Simulation summary

rigid-ion Morse (force field) predicts that MgZn2O3 [Cm] (+1% uniaxial strain along [010]) has a mean atomic volume of 11.8 Å³/atom. PET-OMat-S+D3(BJ) (machine-learned potential) gives ordered In0.25Ga0.75N [Amm2, No. 38] ((010) in-plane biaxial strain of -1%) a mean atomic volume of 12.4 Å³/atom. DFT-PBE gives Fe3Cu2Zn8 [I-42m, No. 121] a mean atomic volume of 13.5 Å³/atom. DFT-r2SCAN predicts that Ni3B [Pnma, No. 62] (-1.2% uniaxial deformation along [010]) has a mean atomic volume of 9.1 Å³/atom. Experiment gives unstrained Ni3B (Pnma) a volume of 9.48 Å³/atom (293 K, diffraction). DFT-PBE predicts that Zn5Sn [R32, No. 155] (under 15 GPa pressure) has a mean atomic volume of 15.3 Å³/atom. PET-OMat-S (machine-learned potential) predicts that Fe2CoNiB2 [Pma2, No. 28] ((001) in-plane biaxial strain of +1.5%) has a mean atomic volume of 9.0 Å³/atom. DFT-r2SCAN gives rock-salt GeS a mean atomic volume of 19.6 Å³/atom. In the lab, GeS (Pnma) shows a volume of 20.54 Å³/atom (diffraction). WC gives LiSbS2 [C2/c, No. 15] a mean atomic volume of 19.8 Å³/atom. PBE+D3(BJ) predicts that InGaSeTe [R3m] has a mean atomic volume of 29.4 Å³/atom. SevenNet-l3i5 (machine-learned potential) gives MgCd2ZnO4 [P3m1, No. 156] a mean atomic volume of 14.6 Å³/atom. GFN1-xTB (tight binding) predicts that PtS [P42/mmc] (+2% biaxial strain in the (001) plane) (remark: doubtful: it relaxed to a cell whose proportions differ from the given one's by over 8%) has a mean atomic volume of 19.0 Å³/atom. When unstrained PtS (P42/mmc) is measured, the volume is 18.36 Å³/atom (diffraction). PET-OMAD-S (machine-learned potential) gives CaCN2 [R-3m] a mean atomic volume of 14.3 Å³/atom. In the lab, CaCN2 (R-3m) shows a volume of 14.54 Å³/atom (diffraction).